| Formula | Symmetry | System | experimental value | Method | Remark | Result |
|---|---|---|---|---|---|---|
| Zn4SnGeSi2N8 | #1 | - | - | PBE+D3 | - | formation energy -0.6 eV/atom |
| Ru4CuAg3 | #166 | - | - | DFT (PBE) | - | density of states within about 0.4 eV of the Fermi level 1.213 states/eV per atom |
| iron(II) selenide (FeSe) | #194 | (10-10) facet, 6.4 Å slab | - | DFT (PBEsol) | - | surface energy 0.8 J/m2 |
| Co2PdNi | #166 | - | - | EAM (force field) | - | lowest optical phonon at the zone centre (negative if imaginary) 42.42 cm⁻¹ |
| SrAlGeH | #156 | V_Al^{×} center, 36-atom supercell, referenced to the pure elements | - | SevenNet-l3i5+D3(BJ) (machine-learned potential) | - | formation energy 1.0 eV |
| BaSr2P2O8 | #166 | V_Sr^{×} center, 26-atom simulation cell | - | DFT (PBE) | - | mean outward shift of the defect site's first shell of neighbours 0.056 Å; largest shift of a host atom 0.383 Å |
| TiZrCN (110) | #123 | 11.2 Å slab | - | WC | doubtful: it includes the strain energy of another functional's geometry | surface energy 1.4 J/m2 |
| ThPtSn | F-43m | Hf substituting for Th, 1 in 8 | - | r2SCAN meta-GGA | - | lattice constant a 6.745 Å; mean distance from the doped site to its 4 nearest neighbours 2.752 Å; change in volume per atom -2.265 % |
| YTeF (100) | #129 | 6.1 Å slab | - | DFT-LDA | doubtful: it includes the strain energy of another functional's geometry | surface energy 1.1 J/m2 |
| Ti2VSnS4Se4 | - | sheet | - | DFT (PBEsol) | doubtful: the cell and its end members may not have kept one structure | energy of mixing from TiSnS2Se2 and TiVS2Se2 as such sheets 40.36 meV/atom |
| Sb8Te7S5 | - | sheet | - | r2SCAN meta-GGA | doubtful | ionization potential 5.3 eV |
| Cs2O6BrCl | #8 | - | - | PBE+D4 | - | electron effective mass 1.03 m_e |
| tetragonal zirconium dioxide | - | V_Zr^{×} center, 24-atom cell, O-rich growth conditions | - | DFT (PBEsol) | - | formation energy 6.1 eV |
| caesium oxide (Cs2O) | #166 | (11-20) facet, 10.7 Å slab | - | DFT (PBE) | - | mean distance to the nearest neighbour 2.703 Å; distance between the film's outermost nuclei 8.835 Å; shortest distance between two atoms 2.583 Å |
| Hf2TiSe6 | #12 | In_Hf center, 16.7% In substitution | - | PBE+D3(BJ) | - | density of states within about 0.4 eV of the Fermi level 0.235 states/eV per atom |
| Ta3Al5 | Pmmm | neutral Ta vacancy (next to 10 Al and 2 Ta), 32-atom cell, Ta-rich | - | r2SCAN meta-GGA | - | formation energy 1.1 eV |
| TiZrO4 | #14 | - | - | DFT-LDA | - | electron effective mass 0.85 m_e |
| chalcopyrite magnesium silicon nitride (110) | #122 | 6.5 Å slab | - | PET-OMat-S+D3(BJ) (machine-learned potential) | - | surface energy 2.5 J/m2 |
| Th4As3PTe4 | I-42m | - | - | r2SCAN+SOC | doubtful: the cell and its end members may not have kept one structure | energy of mixing from ThAsTe and ThPTe in the P4/nmm structure 2.580 meV/atom |
| wurtzite AlP | P63mc | (10-10) surface, 10.1 Å film | - | DFT (PBE) | - | electron affinity 3.9 eV |
| Ga2SeS | #156 | - | - | PET-MAD-S 1.6+D3(BJ) (machine-learned potential) | - | volume 23 Å³/atom |
| Si2CGe (11-20) | #160 | 8.3 Å slab | - | DFT (PBE) | - | work function 4.4 eV |
| CdAs2 | I4122 | neutral Cd vacancy, 24-atom cell, Cd-rich | - | DFT (PBE) | doubtful: it includes the strain energy of another functional's geometry | formation energy 1.8 eV |
| ZnSnAs2 | R3m | Se substituting for As (next to 1 Sn and 3 Zn), 25% Se | - | DFT (PBE) | - | lattice constant a 4.190 Å; lattice constant c 21.57 Å; mean distance from the doped site to its 4 nearest neighbours 2.659 Å; change in volume per atom 3.886 % |
| GaAlP2 (11-20) | #160 | 7.8 Å slab | - | DFT (PBE) | - | surface energy 0.8 J/m2 |
| Al2In2P2AsSb | #25 | - | - | HSE03 | - | calculated band gap 1.3 eV |
| α-PbO2-type tin dioxide (001) | - | 7.9 Å slab | SnO2 (rutile, P42/mnm): ionisation energy = 8.5 eV | HSE06@PBE | - | ionization potential 8.6 eV |
| TaW (100) | #65 | 8.0 Å slab | - | DFT-LDA | - | work function 4.3 eV |
| As4Sb4Se5STe6 | #2 | - | - | PET-OMat-S+D3(BJ) (machine-learned potential) | - | shear modulus (Hill average) 19.86 GPa; Young's modulus (Hill average) 50.33 GPa; highest zone-centre vibration of the computed cell 209.3 cm⁻¹; energy of mixing from As2Sb2S3Te3 and As2Sb2Se3Te3 in the C2/m structure 2.878 meV/atom |
| CsCd4P3 (11-20) | #166 | 4.3 Å slab | - | r2SCAN meta-GGA | - | surface energy 0.4 J/m2 |
| LaBiOSe2 (100) | #129 | 8.2 Å slab | - | PBE+D3 | - | electron affinity 4.1 eV |
| GeSb2STe3 | #160 | Au_Ge center, sublattice concentration 1/4 | - | r2SCAN+rVV10 | doubtful | lattice constant c 40.90 Å |